{"compound": "ZrTaSeTe₃", "space_group": "P3m1, No. 156", "method": "r2SCAN+SOC", "D(E) averaged from about 0.2 eV below to about 0.2 eV above EF [states/eV per atom]": 0.485}
{"compound": "MgZn₂O₃", "space_group": "Imm2, No. 44", "method": "r2SCAN+D3(BJ)-ATM", "calculated minimum direct band gap [eV]": 2.005, "experiment": "MgZn2O3 (alloy, P63mc): band gap = 3.99 eV (film, optical transmission)"}
{"compound": "Zn₃GaO₄", "space_group": "I4̄2m, No. 121", "method": "r²SCAN", "lattice parameter along the a axis [Å]": 4.598, "cell parameter along the c axis [Å]": 9.177, "density [g/cm3]": 5.647, "mean nearest-neighbor separation [Å]": 1.945}
{"compound": "Ge5SSe3Te", "space_group": "R3m", "method": "GGA-PBEsol", "remark": "doubtful: it relaxed to a cell whose proportions differ from the given one's by over 8%", "bulk modulus B [GPa]": 48}
{"compound": "Ti4RhPd", "space_group": "P4/mmm", "method": "LDA", "D(E) averaged from about 0.2 eV below to about 0.2 eV above EF [states/eV per atom]": 0.717}
{"compound": "Rh₃In", "space_group": "I4/mmm, No. 139", "method": "rev-vdW-DF2", "volume per atom [Å³/atom]": 15.4}
{"compound": "NbSe2", "space_group": "R-3m", "method": "HSE06+D3(BJ)", "volume per atom [Å³/atom]": 20.5, "experiment": "NbSe2 (P-6m2): volume = 21.56 Å³/atom (diffraction)"}
{"compound": "CaSb₂HfO₆", "space_group": "R3, No. 146", "system": "in the CaSb₂TiO₆ lattice", "method": "LDA", "calculated minimum direct band gap [eV]": 3.042}
{"compound": "ZrPtSi", "space_group": "F4̄3m, No. 216", "method": "RPA@r2SCAN", "formation energy per atom [eV per atom]": -1.02}
{"compound": "CdPb₃Sn₂Se₆", "space_group": "Pm, No. 6", "system": "under an applied pressure of 3 GPa", "method": "PET-OMat-S (machine-learned potential)", "volume per atom [Å³/atom]": 26.7}
{"compound": "Na₂CuAsS₄", "space_group": "I4̄2m, No. 121", "system": "in the Na₂CuSbS₄ lattice", "method": "HSE", "calculated bandgap [eV]": 1.99}
{"compound": "Ba₂CaScSb₂", "space_group": "P4̄m2, No. 115", "method": "r²SCAN", "D(E) averaged from about 0.2 eV below to about 0.2 eV above EF [states/eV per atom]": 1.290}
{"compound": "CaPdBr₅", "space_group": "C2/c, No. 15", "method": "r²SCAN", "formation energy per atom [eV per atom]": -1.29}
{"compound": "Mg₂HfO₄", "space_group": "Fd3̄m, No. 227", "system": "under an applied pressure of 8 GPa", "method": "vdW-DF-cx", "calculated bandgap [eV]": 4.71}
{"compound": "GaAl₄N₅", "space_group": "I4/m, No. 87", "system": "under an applied pressure of 4 GPa", "method": "r²SCAN", "ΔV/V0 [%]": -1.419}
{"compound": "InGaSe₂", "space_group": "Cm, No. 8", "method": "HSE", "density [g/cm3]": 5.032, "mean nearest-neighbor separation [Å]": 2.558, "lattice parameter along the a axis [Å]": 6.375, "cell length b [Å]": 12.70, "cell parameter along the c axis [Å]": 6.407, "β (conventional cell) [degrees]": 119.3}